First-principles data

crystal  space group  system  theory  remark  result  lab value
monoclinic Ag₃SiF₇  Cm, #8  +3% biaxial strain in the (100) plane  DFT-PBEsol  -  longest distance from F to its first shell of neighbours 2.223 Å; strain normal to the (100) plane -2.925 %  -
trigonal LuBaO₆I  P312, #149  +1% biaxial strain in the (0001) plane  hybrid DFT (HSE06)  -  lowest optical phonon at the zone centre (negative if imaginary) 80.75 cm⁻¹  -
CaInGa2  Cmcm  -  r²SCAN+rVV10  -  theoretical band gap 0.00 eV  -
Al4InP3Se3  Pmm2  -  DFT-PBEsol  -  energy of formation -0.61 eV/atom  -
tetragonal V₅ZrC₆  P4/mmm, #123  on the lattice of ZrTi5C6  DFT (r2SCAN)  -  density of states within about 0.4 eV of the Fermi level 0.647 states/eV per atom  -
ZrCoAl5  P4/mmm  -  r²SCAN-L  -  energy of formation -0.52 eV/atom  -
A15 PtNb₃  -  -  DFT (LDA)  -  density of states within about 0.2 eV of the Fermi level 1.262 states/eV per atom; shear modulus (Hill average) 87.57 GPa; Young's modulus (Hill average) 233.9 GPa; elastic constant C11 428.6 GPa; elastic constant C12 141.5 GPa; elastic constant C44 62.18 GPa  -
orthorhombic Sn₂GePb₅  Cmm2, #35  +1% biaxial strain in the (001) plane  AM05  -  volume 37.8 Å³/atom  -
rhombohedral TaLaC₂  R3̄m, #166  -  PET-OMat-S (machine-learned potential)  -  energy of formation -0.24 eV/atom  -
rhombohedral GaInSb₂  R3m, #160  -  hybrid DFT (HSE06)  -  volume 32.0 Å³/atom  -
La2Rh2AlSi  P4mm  on the lattice of La2Co2AlSi  DFT (r2SCAN)  without LO-TO splitting  top optical phonon 367 cm-1  -
hexagonal SiGe  P6̄m2, #187  +2.4% shear strain between [0001] and [11-20]  GFN1-xTB (tight binding)  without LO-TO splitting  top optical phonon 371 cm-1  Si0.5Ge0.5 (diamond-type random alloy, Fd-3m): highest zone-centre phonon 490 cm⁻¹ (film, 300 K, Raman scattering)
Sc2GaAl2N5  R3m  on the lattice of Sc2InAl2N5  hybrid DFT (HSE06)  -  theoretical smallest direct gap 2.781 eV  -
AsPTe3  P2/m  -  rSCAN  doubtful: it includes the strain energy of another functional's geometry  energy of formation 0.12 eV/atom  -
tetragonal Cu₂PdY₃  P4/mmm, #123  -  DFT (r2SCAN)  -  volume 21.0 Å³/atom  -
orthorhombic GaZn₂MgSr  Imm2, #44  -  DFT-PBEsol  -  volume 21.3 Å³/atom  -
trigonal W₃Ta₂Ti  P3̄m1, #164  -  DFT (LDA)  doubtful: it includes the strain energy of another functional's geometry  energy of formation -0.05 eV/atom  -
rhombohedral MoY₆O₁₂  R3̄, #148  +3% shear strain between [11-20] and [1-100]  PET-OMAD-S+D3(BJ) (machine-learned potential)  -  energy relative to the unstrained cell 2.432 meV/atom; shear stress 1.966 GPa  -
tetragonal AlPd₂Pt  P4/mmm, #123  -  DFT-PBEsol  -  volume 14.3 Å³/atom  -
TlInMo2O8  P-3m1  -  hybrid DFT (HSE06)  -  energy of formation -1.80 eV/atom  -
cubic perovskite BaSiO3  Pm-3m  -  DFT (r2SCAN)  -  lowest optical phonon at the zone centre (negative if imaginary) -130.4 cm⁻¹  -
tetragonal Zn₂Pd₃Mo  P4/mmm, #123  -  optB86b-vdW  doubtful: it includes the strain energy of another functional's geometry  energy of formation -0.36 eV/atom  -
Rh2Cu3  I4/mmm  at 16 GPa  PBEsol+DMFT  -  largest lasting moment of a d shell in the paramagnet 0.231 μB; largest instantaneous moment of a d shell 1.210 μB; mass enhancement of the quasiparticles 1.268  -
tetragonal CoTa₂  I4/mcm, #140  -  MS-B86bl  -  volume 15.2 Å³/atom  volume 15.49 Å³/atom (diffraction)